NiPdSi2 (Pmn2_1) / PET-OMat-S (machine-learned potential) / lowest zone-center optical phonon frequency (negative if imaginary): 101.6 cm⁻¹
Cd4SSe2Te (Pm), -0.75% uniaxial strain along [010] / GGA-PBE (remark: doubtful: the gap is so narrow that the bands may be inverted) / electron effective mass m*: 0.05 mₑ
Cd2Ni3Pd3N2 (P4mm) / r²SCAN / electronic DOS in a window of about ±0.2 eV centered on the Fermi energy: 0.560 states/eV per atom
Sn3PO4F3 (R3) / GGA-PBEsol (remark: doubtful) / hole eff. mass (directional harmonic avg.): 4.360 mₑ
Al2PAs (P-4m2) / PBEsol0 / calculated Eg^dir: 2.757 eV
NiPd2PtSi4 (Pm), under +3.38% shear between [001] and [010] / SevenNet-0 (machine-learned potential) / strain energy Es: 2.154 meV/atom / stress in shear: 1.404 GPa
LaScSi2O7 (C2) / HSE / calculated Eg^dir: 6.623 eV
VTi3O6 (Cmmm) / PBE+U / length of lattice vector a: 7.213 Å / cell length b: 10.08 Å / cell parameter along the c axis: 3.095 Å
LaGaO3 (Pm-3m) / GGA-PBE / calculated Eg^dir: 3.613 eV [expt.: LaGaO3 (orthorhombic perovskite, Pnma): band gap = 4.4 eV]
Dy4NiGa12 (Im-3m) / GGA-PBE / length of lattice vector a: 8.589 Å
SnPb2Se2Te (I4mm), -0.75% [100] uniaxial strain / GGA-PBE / volume: 31.6 Å³/atom
thortveitite-type cadmium pyrovanadate, biaxially strained by -2.4% in the (001) plane / GGA-PBEsol / strain energy Es: 4.422 meV/atom / mean biaxial stress (tension positive): -1.957 GPa
Al2Ga4PAs5 (Cm), biaxially strained by -1.5% in the (100) plane / r²SCAN / calculated bandgap energy: 1.51 eV
hexagonal nickel(II) sulfide / GGA-PBEsol / electronic DOS in a window of about ±0.2 eV centered on the Fermi energy: 0.620 states/eV per atom / ⟨vF⟩: 3.684 10⁵ m/s / orientationally averaged unscreened plasma frequency: 4.674 eV / unscreened plasma energy in the basal plane: 4.044 eV / ωp ∥ c: 5.729 eV / direction-averaged ρλ: 10.51 10⁻¹⁶ Ω m²
RbCsSCl6 (P4/nmm) / GGA-PBEsol (remark: doubtful) / hole eff. mass (directional harmonic avg.): 2.502 mₑ
tin monoxide (Pmn2_1), -1% [001] uniaxial strain / revPBE+D3(BJ) (remark: doubtful: it relaxed to a cell whose proportions differ from the given one's by over 8%) / electron effective mass m*: 0.27 mₑ
Cd2SeSO8 (Amm2), biaxially strained by -0.8% in the (001) plane / PBE+D3(BJ) / volume: 13.9 Å³/atom
Al6As5Sb (Cm) / WC / formation energy: -0.40 eV/atom
Hg2Cd3Te5 (R3m) / MACE-MPA-0 (machine-learned potential) / lowest zone-center optical phonon frequency (negative if imaginary): 17.67 cm⁻¹
Mn5Si3 (P63/mcm) / GGA-PBE / electronic DOS in a window of about ±0.4 eV centered on the Fermi energy: 1.150 states/eV per atom
titanium nitride, biaxially strained by -1% in the (110) plane / GGA-PBE / volume: 9.5 Å³/atom [expt.: unstrained TiN (Fm-3m): volume = 9.49 Å³/atom (diffraction)]
TlSe-type TlInS2 (I4/mcm) / GGA-PBEsol (remark: doubtful) / direction-averaged optical dielectric constant: 8.409 / directionally averaged long-wavelength refractive index: 2.900 [expt.: TlInS2 (C2/c): electronic permittivity = 6.55 (in the basal plane, 300 K, Wemple-DiDomenico fit to the visible and near-infrared index), refractive index = 2.56 (in the basal plane, 300 K, Wemple-DiDomenico fit to the index from reflection and transmission)]
HfZr6VN8 (P2/m) / GGA-PBEsol / density: 8.101 g cm⁻³ / nearest-neighbor distance averaged over all atoms: 2.227 Å / length of lattice vector a: 5.512 Å / cell length b: 3.185 Å / cell parameter along the c axis: 10.53 Å / lattice angle β of the conventional cell: 99.89 deg
InB3N4 (P-6m2) / GGA-PBE (remark: doubtful: the gap is so narrow that the bands may be inverted) / hole eff. mass (directional harmonic avg.): 0.261 mₑ